Calculated properties

According to LDA, WMoTe4 (tungsten molybdenum telluride) in Pmn2_1 has a DOS within ~0.4 eV of E_F of 0.311 states/eV per atom.
At the PET-OMat-S (machine-learned potential) level, a neutral vacancy on the Cu sublattice (site 3 of 3) in intermetallic AgCu5Sn2 in Pmm2 (32-atom supercell, elemental reference states) shows a defect formation enthalpy ΔH_f of 0.10 eV.
According to PBE, a sheet of Pd2TeSe2S has a formation enthalpy of -0.25 eV atom⁻¹.
At the PBE level, LiSrAlIn2P4 in P-42m (remark: doubtful: it includes the strain energy of another functional's geometry) shows a formation enthalpy of -0.49 eV atom⁻¹.
According to LDA, an O dopant on a N site in Ca2NCl in P-3m1 (1 out of 9) (remark: doubtful) has a net spin magnetization integrated over the cell of 0.002 μB and a largest single-site spin moment (m_max) of 0.000 μB.
At the PBE level, Be3ZnS2Te2 in R3m shows a formation enthalpy of -0.58 eV atom⁻¹.
At the PBEsol level, the (100) surface of IrPdGe (iridium palladium germanide) in P4/nmm (d_slab = 3.9 Å) shows a workfunction of 5.06 eV.
According to PBE, the (110) surface of HfTiN2 (hafnium titanium nitride) in P4/mmm (d_slab = 10.9 Å) has a DOS within ~0.2 eV of E_F of 0.400 states/eV per atom.
Measurements on BaO2 (I4/mmm) find a volume of 16.33 Å³/atom (diffraction). At the PBEsol level, tetragonal BaO2 in I4/mmm shows a volume per atom of 16.3 A^3/atom.
According to r²SCAN, the (110) surface of zinc-blende ScN in F-43m (8.6 Å film) has an ionization potential (IP) of 3.68 eV.
At the PBE level, a sheet of Ge2RhVTe6 shows a largest single-site spin moment (m_max) of 1.924 μB.
At the LDA level, Ti3PtSi4 (titanium platinum silicide) in Pm shows a DOS within ~0.4 eV of E_F of 0.611 states/eV per atom.
According to revPBE, a neutral vacancy on the Ca sublattice in CaGa2Sb2 (calcium gallium antimonide) in R-3m (35-atom supercell, elemental reference states) has a defect formation enthalpy ΔH_f of 2.30 eV.
According to rev-vdW-DF2, Ge2SSe in P21/m has an average layer spacing d_avg of 5.394 Å.
At the PBEsol level, the (100) surface of MgTaNbO6 in P-421m (9.5 Å film) shows a mean nearest-neighbor separation of 1.909 Å, a geometric slab thickness excluding atomic radii of 9.216 Å and a closest atom–atom distance of 1.789 Å.
According to PBEsol, a neutral vacancy on the Sn sublattice in SnSi2Ge3 in P3m1 (cell size N_atoms = 24) has an average nearest-neighbor outward relaxation at the defect site of -0.407 Å and a maximum host-atom displacement of 0.622 Å.
According to LDA, the (100) surface of WNb in Cmmm (9.6 Å film) has a surface energy of 3.77 J/m².
According to rev-vdW-DF2, a neutral Te vacancy (site 5 of 9) in a sheet of Bi5SbTe9 (30-atom cell) has an ionization potential (IP) of 5.09 eV.
At the PBEsol level, a neutral interstitial Li atom in SiO2 in P1 (supercell size: 24 atoms, chemical potential limit: Si-rich) shows a defect formation enthalpy ΔH_f of 1.08 eV.
At the HSE03 level, GeSb2Te4 in R3m (remark: doubtful: the step to a band edge, which was taken from another method's bands, may not hold here) shows a calculated band gap E_g of 0.32 eV.
According to PBEsol, a Sb dopant on a Ti site in TiSi2O6 in C222 (1 out of 4) has a net spin magnetization integrated over the cell of 1 μB and a largest single-site spin moment (m_max) of 0.501 μB.
At the r²SCAN level, intermetallic TaNbMn4 in F-43m shows a DOS within ~0.4 eV of E_F of 0.870 states/eV per atom, a spin polarization near E_F of 34.63 % and a largest single-site spin moment (m_max) of 1.643 μB.
According to PBE+D3, a sheet of ZnSnBr6 (zinc tin bromide) in R3 (layer count 1) has an ionization potential (IP) of 7.22 eV.
At the PBEsol level, a neutral O vacancy (4-fold site) in KLaHf2O6 in I-42m (40-atom cell) shows a maximum host-atom displacement of 0.247 Å.